First-principles data

MACE-MPA-0 (machine-learned potential) gives Ni3GaSi2 [P6/mmm] a cell volume per atom of 13.4 Å^3/atom.
HSEsol+SOC gives Cr3Si-type PtTi$_3$ (+2% biaxial strain in the (111) plane) a cell volume per atom of 15.6 Å^3/atom. Experimentally, unstrained PtTi3 (Pm-3n) has a volume of 15.91 Å³/atom (diffraction).
HSE06 predicts that L12 HfPt3 [Pm-3m] has a cell volume per atom of 16.0 Å^3/atom. When HfPt3 (P63/mmc) is measured, the volume is 15.83 Å³/atom (diffraction).
HSE06+D3 gives γ-BrH$_4$N a cell volume per atom of 11.2 Å^3/atom. As measured, BrH4N (P4/nmm) has a volume of 11.70 Å³/atom (diffraction).
MACE-MPA-0 (machine-learned potential) predicts that AlGa$_2$InO$_6$ [P1, #1] has a cell volume per atom of 10.7 Å^3/atom.
HISS+SOC predicts that Ga$_5$ZnZr$_2$ [Cmmm, #65] has a cell volume per atom of 17.1 Å^3/atom.
LAK gives MoPdTi$_2$ [P4/mmm, #123] a cell volume per atom of 16.4 Å^3/atom.
HSE06 gives Ba$_3$I$_2$Pt$_2$Sr [Pm, #6] a cell volume per atom of 36.6 Å^3/atom.
optB88-vdW predicts that PtSi$_2$ [Pnnm, #58] has a cell volume per atom of 16.5 Å^3/atom.
HISS predicts that AlPd$_5$ [C2/m, #12] has a cell volume per atom of 14.6 Å^3/atom.
rigid-ion Morse (force field) gives Ca$_3$MgO$_4$ [Cmmm, #65] (-0.8% uniaxial strain along [001]) a cell volume per atom of 12.6 Å^3/atom.
SG4 gives PbSn$_7$ [P$\bar{4}$3m, #215] a cell volume per atom of 35.6 Å^3/atom.
PBEsol predicts that Co4As2P2SeS3 [P1] has a cell volume per atom of 13.6 Å^3/atom.
PBEsol predicts that Be$_2$KLiSb$_2$ [P$\bar{3}$m1, #164] has a cell volume per atom of 21.2 Å^3/atom.
LDA gives Al$_3$VW$_2$ [P4/mmm, #123] a cell volume per atom of 14.4 Å^3/atom.
LDA gives AlCaO$_6$SrTa [F$\bar{4}$3m, #216] a cell volume per atom of 11.2 Å^3/atom.
r²SCAN predicts that BaCaS$_4$Sr$_2$ [Cmmm, #65] has a cell volume per atom of 27.7 Å^3/atom.
HSE06 gives CdMg$_4$S$_6$Zn [C2/m, #12] a cell volume per atom of 17.8 Å^3/atom.
OFR2 gives BaSrSn2S4 [P2/m] a cell volume per atom of 26.9 Å^3/atom.
PET-MAD-S 1.6+D3(BJ) (machine-learned potential) predicts that K2ThSnSe3S [Pm] has a cell volume per atom of 29.8 Å^3/atom.
TPSS predicts that AlLaSSe [Pm, #6] has a cell volume per atom of 23.0 Å^3/atom.
r²SCAN predicts that half-Heusler IrSbTi has a cell volume per atom of 19.3 Å^3/atom.
r2SCAN+D3(BJ) gives HfN$_3$TiZr [P$\bar{3}$m1, #164] a cell volume per atom of 11.0 Å^3/atom.
GFN1-xTB (tight binding) predicts that Al$_5$P$_4$Sb [I$\bar{4}$, #82] (-4.5% biaxial strain in the (001) plane) has a cell volume per atom of 20.9 Å^3/atom.
PET-MAD-S 1.6 (machine-learned potential) gives Cs$_2$SSe$_4$TeV$_2$ [P1, #1] a cell volume per atom of 31.5 Å^3/atom.
PET-MAD-S 1.6 (machine-learned potential) gives SnTi$_3$ [Pm$\bar{3}$m, #221] (+1% uniaxial strain along [111]) a cell volume per atom of 18.1 Å^3/atom.
PBEsol gives Mg$_2$Y [P6/mmm, #191] a cell volume per atom of 25.4 Å^3/atom. When Mg2Y (P63/mmc) is measured, the volume is 25.65 Å³/atom (diffraction).
OFR2 predicts that C$_3$MoSi$_2$ [P3m1, #156] has a cell volume per atom of 11.2 Å^3/atom.
AM05 gives Heusler Fe$_2$MnSi (-0.75% uniaxial strain along [001]) a cell volume per atom of 10.5 Å^3/atom. When unstrained Fe2MnSi (Fm-3m) is measured, the volume is 10.92 Å³/atom (diffraction).
PET-OMat-S (machine-learned potential) predicts that In$_2$Ni$_2$Sr [I4/mmm, #139] has a cell volume per atom of 21.2 Å^3/atom.
TPSS gives BaSe$_6$Ta$_2$ [P$\bar{3}$1m, #162] a cell volume per atom of 31.2 Å^3/atom.
HSEsol gives AuIrMnPt [Pmmm, #47] a cell volume per atom of 14.9 Å^3/atom.